First-principles data

SevenNet-0 (machine-learned potential) gives monoclinic LiAgCuSe₂ (C2/m, #12) an average volume per atom of 22 Å³ per atom.
EAM (force field) gives orthorhombic FeCo₅Pt₆ (Cmmm, #65) ((001) biaxial strain, ε = +3%) an average volume per atom of 13 Å³ per atom.
r2SCAN+D3(BJ) predicts that monoclinic Cd₂SnZnO₄ (Pm, #6) ((001) biaxial strain, ε = +2.4%) has an average volume per atom of 15 Å³ per atom.
Measurements on Cu2ZnSnSe4 (I-42m) find a volume of 22.93 Å³/atom (diffraction). GGA-PBE gives kesterite copper zinc tin selenide an average volume per atom of 24 Å³ per atom.
PET-OMat-S (machine-learned potential) gives IrRu2Ni (P-6m2) an average volume per atom of 13 Å³ per atom.
When ZnGeN2 (Pna21) is measured, the volume is 11.40 Å³/atom (diffraction). revPBE+D3(BJ) gives trigonal ZnGeN₂ (zinc germanium dinitride) (P3m1, #156) an average volume per atom of 12 Å³ per atom.
MACE-MPA-0 (machine-learned potential) gives monoclinic GeZn₆O₇ (C2/m, #12) an average volume per atom of 11 Å³ per atom.
GGA-PBE predicts that tetragonal FeCuHgAl (P4mm, #99) (under 8 GPa) has an average volume per atom of 14 Å³ per atom.
MEAM (force field) predicts that MnCoNi2 (Pmmm) (remark: not the ground state) has an average volume per atom of 11 Å³ per atom.
PBE+D3(BJ) predicts that trigonal ScTaSe₂Te₂ (P3m1, #156) (uniaxial strain ε = +1% along [112̄0]) has an average volume per atom of 25 Å³ per atom.
GGA-PBEsol gives rhombohedral Co₂Ni₃Si₁₀ (R3̄m, #166) ((0001) biaxial strain, ε = -1.6%) an average volume per atom of 12 Å³ per atom.
GGA-PBEsol predicts that tetragonal NaAlS₂ (I4₁/amd, #141) has an average volume per atom of 18 Å³ per atom.
When HfO2 (P21/c) is measured, the volume is 11.53 Å³/atom (diffraction). GGA-PBE predicts that HfO2 (P42/nmc) has an average volume per atom of 11 Å³ per atom.
GGA-PBE predicts that tetragonal ordered Ta₀.₆Nb₀.₄C (I4/mmm, #139) has an average volume per atom of 11 Å³ per atom.
PET-MAD-S 1.6 (machine-learned potential) predicts that orthorhombic ordered Ge₀.₅Si₀.₅O₂ (Pnc2, #30) has an average volume per atom of 8 Å³ per atom.
In experiments on unstrained InFeO3 (P63/mmc), the volume is 11.67 Å³/atom (296 K, diffraction). GGA-PBE gives rhombohedral InFeO₃ (R32, #155) (uniaxial strain ε = +1.5% along [0001]) an average volume per atom of 12 Å³ per atom.
Experiment gives PbSnO3 (Fd-3m) a volume of 15.39 Å³/atom (diffraction). PET-OMAD-S (machine-learned potential) gives cubic perovskite lead metastannate (Pm3̄m, #221) an average volume per atom of 14 Å³ per atom.
GGA-PBE predicts that cubic Co₃NiFe₄ (Im3̄m, #229) (uniaxial strain ε = -3% along [001]) has an average volume per atom of 11 Å³ per atom.
r²SCAN predicts that hexagonal TaNb₂P₃ (P6̄m2, #187) has an average volume per atom of 16 Å³ per atom.
MACE-MPA-0 (machine-learned potential) predicts that tetragonal Sn₂SrCaNb₄O₁₂ (I4/mmm, #139) has an average volume per atom of 14 Å³ per atom.
LDA predicts that FeCo2Ni (P4/mmm) (+1% uniaxial strain along [100]) has an average volume per atom of 10 Å³ per atom.
GGA-PBEsol gives monoclinic RuPdNi₂Ge₄ (Pm, #6) ((001) biaxial strain, ε = -2.25%) an average volume per atom of 14 Å³ per atom.
SevenNet-0 (machine-learned potential) predicts that monoclinic copper germanium sulphide has an average volume per atom of 19 Å³ per atom.
As measured, TiN (Fm-3m) at ambient pressure has a volume of 9.51 Å³/atom (diffraction). GFN1-xTB (tight binding) gives rock-salt TiN (Fm-3m) (at 3 GPa) an average volume per atom of 9 Å³ per atom.
SevenNet-0 (machine-learned potential) gives SnZn2CdO4 (Pm) an average volume per atom of 14 Å³ per atom.
GGA-PBEsol gives trigonal Ge₂Si (P3m1, #156) (uniaxial strain ε = -1% along [112̄0]) an average volume per atom of 22 Å³ per atom.
As measured, CaSi2 (P-3m1) has a volume of 22.25 Å³/atom (diffraction). vdW-DF predicts that 6R-calcium disilicide (R3̄m, #166) has an average volume per atom of 23 Å³ per atom.
When unstrained LaGaO3 (R-3c) is measured, the volume is 11.91 Å³/atom (diffraction). MACE-MPA-0 (machine-learned potential) predicts that rhombohedral perovskite lanthanum gallium oxide ((0001) biaxial strain, ε = -0.75%) has an average volume per atom of 12 Å³ per atom.
In the lab, unstrained TiO2 (P42/mnm) shows a volume of 10.39 Å³/atom (300 K, diffraction). PET-OMat-S (machine-learned potential) gives TiO2(B) (C2/m) (-3% biaxial strain in the (001) plane) an average volume per atom of 12 Å³ per atom.
r²SCAN predicts that MgLa2BiO6 (R-3) has an average volume per atom of 14 Å³ per atom.
r²SCAN gives orthorhombic Cd₂HgSTe₂ (Imm2, #44) an average volume per atom of 32 Å³ per atom.
SevenNet-0 (machine-learned potential) predicts that orthorhombic PtPdGeSi (Pmn2₁, #31) has an average volume per atom of 16 Å³ per atom.